First-principles data

Cd4HgSSe4 (Imm2) by r2SCAN (remark: without LO-TO splitting) -> ω_max(Γ) 250 cm^-1
D03 LaMg3 by PBEsol -> longitudinal acoustic velocity (polycrystalline average) 4.721 km s⁻¹, transverse wave speed c_T in a polycrystalline solid 2.834 km s⁻¹, θ_D from elastic constants 316.8 K
HgTeSeS (C2/m) by r2SCAN+D3(BJ) (remark: doubtful) -> effective mass of electrons 0.26 m₀
AlNi2Mg (Fm-3m) by r2SCAN -> mass per unit volume 5.595 g/cm^3, mean NN distance 2.533 Å, a 5.851 Å, average nearest-neighbor distance at the 8-coordinate Ni site 2.533 Å
PtLaZn (P4/nmm) by BLYP (remark: doubtful: it includes the strain energy of another functional's geometry) -> formation energy from the elements -0.92 eV atom⁻¹
LaNi2AsN (Cmcm) by optB86b-vdW -> theoretical energy band gap 0.00 eV; vs observed: band gap = 0 eV (metallic, no gap)
Zn2Hg2STe3 (Pm) by PBEsol+D3 (remark: without LO-TO splitting) -> ω_max(Γ) 274 cm^-1
TlCo3Mn2 (Cmmm) by HSE06 (remark: doubtful: it relaxed to a cell whose proportions differ from the given one's by over 8%) -> theoretical energy band gap 0.00 eV
β-antimony(III,V) oxide (C2/c) by r2SCAN -> mass per unit volume 6.609 g/cm^3, mean NN distance 1.996 Å, a 12.13 Å, lattice constant b 4.864 Å, lattice constant c 5.405 Å, angle β between the conventional lattice vectors a and c 104.2 °; vs observed: a = 12.057, b = 4.835, c = 5.384 Å (single crystal, single-crystal X-ray diffraction, on the paper's own axes); SbO2 (phase not stated): density = 6.643 g/cm³ (powder, specific gravity, heated for 42 h)
Mg2PdO4 (Cmmm) by WC (remark: without LO-TO splitting) -> ω_max(Γ) 595 cm^-1
Ga3Al3P2Sb4 (P3m1) by MACE-MPA-0 (machine-learned potential) -> lowest Γ-point phonon frequency excluding acoustic modes (imaginary reported as negative) 34.79 cm^-1
LaScAsTe (R3m) by r2SCAN -> volume per atom 27.2 Å^3/atom
AlGa2AsP4 (Amm2) by PBEsol -> θ_D from elastic constants 246.8 K
Nb3W5 (Pm) by PBEsol+SOC -> theoretical energy band gap 0.00 eV
Ga4TeSeS2 (Cm) by LDA -> volume per atom 23.9 Å^3/atom
Si (Ia-3), -0.5% biaxial strain in the (111) plane by PBEsol -> volume per atom 17.8 Å^3/atom; vs observed: unstrained Si (Ia-3): volume = 18.26 Å³/atom (diffraction)
Sc3AsS2Se4 (Cm) by rVV10 (remark: without LO-TO splitting) -> ω_max(Γ) 305 cm^-1
α-copper indium diselenide by r2SCAN -> lowest Γ-point phonon frequency excluding acoustic modes (imaginary reported as negative) 57.93 cm^-1, direction-averaged lattice contribution to the thermal conductivity at 300 K 7.424 W/(m·K), κ_L perpendicular to c at 300 K 7.467 W/(m·K), isotopically pure lattice thermal conductivity κ_pure at 300 K, averaged over x, y and z 7.464 W/(m·K); vs observed: thermal conductivity = 3.7 W/(m K) (298 K), thermal conductivity = 0.086 W/(cm K) (chalcopyrite)
GaLaSi2 (P-3m1) by r2SCAN -> volume per atom 21.6 Å^3/atom
PtTe (R3m) by HSEsol -> DOS near E_F (about ±0.2 eV) 0.343 states/eV per atom
NbTi2B2 (P4/mbm) by PET-MAD-S 1.6 (machine-learned potential) -> lowest Γ-point phonon frequency excluding acoustic modes (imaginary reported as negative) 138.6 cm^-1
Li2Mg2InGaO6 (C2) by r2SCAN -> volume per atom 9.5 Å^3/atom
PdRb2O2 (Cmc2_1) by r2SCAN+D3(BJ)-ATM -> volume per atom 18.1 Å^3/atom
germanium(IV) sulfide (GeS2) (I-42d), biaxial ε_∥ = +3%, (001) plane by HISS -> theoretical direct band gap 4.603 eV, energy difference ΔE with respect to the unstrained lattice 2.788 meV atom⁻¹, mean in-plane normal stress in the tension-positive convention 0.623 GPa
yttrium mononitride (YN) (P6_3/mmc) by r2SCAN -> volume per atom 17.1 Å^3/atom; vs observed: YN (Fm-3m): volume = 14.65 Å³/atom (diffraction)
PtNb2Ti (P4_2/mmc) by r2SCAN -> DOS near E_F (about ±0.2 eV) 0.663 states/eV per atom
Heusler InCu2Y by r2SCAN -> volume per atom 17.9 Å^3/atom; vs observed: volume = 17.98 Å³/atom (diffraction)
HfSc2ZnO6 (R-3) by r2SCAN -> hole effective mass (harmonic mean over directions) 1.256 m₀
ruthenium monoboride (RuB) (I4_1md) by r2SCAN -> volume per atom 10.1 Å^3/atom
hexagonal mercury oxide, biaxial ε_∥ = +4.5%, (11-20) plane by r2SCAN+D3(BJ) (remark: without LO-TO splitting) -> ω_max(Γ) 616 cm^-1
orthorhombic calcium metagermanate perovskite, -2.25% biaxial strain in (100), no Poisson relaxation by r2SCAN -> mean NN distance 1.950 Å, shortest Ca–neighbor distance in the first coordination shell 2.277 Å, longest center-to-vertex distance in the Ca coordination polyhedron 2.544 Å
Rh3Ti (P6_3/mmc) by MACE-MPA-0 (machine-learned potential) -> formation energy from the elements -0.61 eV atom⁻¹